{"compound": "RuAl2", "space_group": "I4/mmm", "system": "V_Ru⁰, 27-atom cell, Al-rich", "method": "DFT (PBE)", "formation enthalpy [eV]": 0.86}
{"compound": "Heusler-type trimanganese silicide", "system": "Mn_Si⁰, 32-atom cell, Mn-rich", "method": "LAK", "remark": "doubtful: it includes the strain energy of another functional's geometry", "formation enthalpy [eV]": 2.00}
{"compound": "ScBi2FeO6", "space_group": "R3", "method": "DFT (PBEsol)", "remark": "not the ground state", "polycrystalline shear modulus in the Voigt-Reuss-Hill approximation [GPa]": 43.04, "VRH Young's modulus [GPa]": 114.3, "second-order elastic constant C11 [GPa]": 216.4, "second-order elastic constant C12 [GPa]": 123.6, "second-order elastic constant C13 [GPa]": 57.98, "second-order elastic constant C33 [GPa]": 136.2}
{"compound": "TiNbSi2", "space_group": "Cmmm", "system": "(010) surface, 4.5 Å film", "method": "PET-OMAD-S (machine-learned potential)", "E_surf [J/m²]": 1.20}
{"compound": "ScBiSb2Te6", "space_group": "Cm", "system": "two-dimensional structure, 1 layer", "method": "HSE06 hybrid DFT", "calculated minimum direct band gap [eV]": 1.567}
{"compound": "bulk Janus 3R-MoSSe", "method": "SCAN", "remark": "doubtful: it includes the strain energy of another functional's geometry", "E_form [eV/atom]": -0.80}
{"compound": "barium iodide (BaI2)", "space_group": "Pnma", "method": "DFT-LDA", "mean atomic volume [Å^3/atom]": 38.5, "observed": "volume 42.18 Å³/atom (diffraction)"}
{"compound": "Hg2Zn4Se3Te3", "space_group": "P3m1", "system": "I substituting for Te (site 2 of 3), 1 in 9", "method": "PET-MAD-S 1.6 (machine-learned potential)", "energy of substitution [eV]": 0.12}
{"compound": "fergusonite LaNbO4", "space_group": "C2/c", "method": "PET-MAD-S 1.6+D3(BJ) (machine-learned potential)", "mean atomic volume [Å^3/atom]": 13.7, "observed": "volume 13.85 Å³/atom (diffraction)"}
{"compound": "In2GaAl3P3As3", "space_group": "Cm", "system": "(010) surface, 6.1 Å film", "method": "DFT (PBEsol)", "E_surf [J/m²]": 0.82}
{"compound": "PtPdGeSi(010)", "space_group": "Pmc2_1", "system": "18.5 Å film", "method": "r2SCAN meta-GGA", "work function Φ [eV]": 4.74}
{"compound": "anti-CdI2-type Ti2O", "space_group": "P-3m1", "system": "(10-11) surface, 11.4 Å film", "method": "AM05+U", "work function Φ [eV]": 3.33}
{"compound": "LiZn3", "space_group": "P6_3/mmc", "system": "V_Zn⁰, 24-atom cell, Zn-rich", "method": "DFT (PBE)", "formation enthalpy [eV]": 0.85}
{"compound": "palladium (Pd)", "space_group": "Fm-3m", "system": "Pt_Pd, 1 in 27", "method": "r2SCAN meta-GGA", "energy of substitution [eV]": -0.13}
{"compound": "ordered Hf0.5Zr0.5Mo2", "space_group": "F-43m", "system": "V_Zr⁰, 24-atom cell, from the pure elements", "method": "MACE-MPA-0 (machine-learned potential)", "formation enthalpy [eV]": 4.75}
{"compound": "tausonite (strontium titanate)", "system": "Bi_Ti, 1 in 8", "method": "PBE+U", "calculated electronic gap between occupied and empty levels [eV]": 0.000}